When the (011) face of ZnF2 (Pbcn) is calculated with r2SCAN+rVV10, the surface energy is 0.86 J/m².

We ran r2SCAN+rVV10 on TaGaSr2O6 (I4/m) and found that its density is 7.13 g/cm³, its energy above competing phases is -52 meV/atom and its cohesive energy is 6.36 eV/atom.

We ran r²SCAN on ScNdSi (I4/mmm) (remark: 4f moments left out) and found that its net magnetic moment is 0.33 μB per atom.

When LiSrBS3 (Pnma) is calculated with r²SCAN, the computed band gap is 2.76 eV.

When Zr2Zn3Al (Pmm2) is calculated with r2SCAN+rVV10, the computed band gap is 0.00 eV.

We ran r2SCAN+rVV10 on Hg2SrTe3 (Cc) and found that its volume is 34.2 Å³ per atom.

We ran r²SCAN on the (10-11) face of K3TlTe2O6 (P-3) and found that its ionization potential is 4.61 eV.

We ran r2SCAN+rVV10 on SnAc2Te (I4_1/amd) and found that its net magnetic moment is 0.00 μB per atom.

We ran r2SCANh on Cd5Ag7Si4S16 (P1) (NM calculation) and found that its density is 4.45 g/cm³.

We ran the study of a defect in DD-RSH-CAM (with r2SCAN+rVV10's lattice and size correction) on Se on the Br site in HoSeBr (Pmmn) (remark: 4f levels left out) and found that its defect's donor level by DD-RSH-CAM, below the conduction-band bottom is 2.51 eV, its defect's acceptor level by DD-RSH-CAM, above the valence-band top is 1.63 eV and its defect's deepest level by DD-RSH-CAM, from the nearer band edge is 1.63 eV.

When Ga2Si2O7 (P21/c) is calculated with r2SCAN+rVV10, the density is 4.28 g/cm³, the energy above competing phases is 27 meV/atom and the cohesive energy is 5.82 eV/atom.

We ran DD-RSH-CAM with spin-orbit coupling on VLuO4 (Cmcm) and found that its computed excess of the least direct gap over the band gap by DD-RSH-CAM is 0.00 eV.

When the (110) face of Sn2AgSb3 (Cc) is calculated with r2SCAN+rVV10, the surface energy is 0.56 J/m².

When W2InAgO8 (P2/c) is calculated with r2SCAN+rVV10, the net magnetic moment is 0.00 μB per atom.

When the (001) face of BaLi2SiS4 (I-42m) is calculated with r²SCAN, the surface energy is 0.59 J/m².

We ran HSE06 on GaCd2AgS4 (Pmn2_1) and found that its computed band gap is 2.25 eV. As measured, GaCd2AgS4 (Pmn21) has a band gap of 2.15 eV (300 K).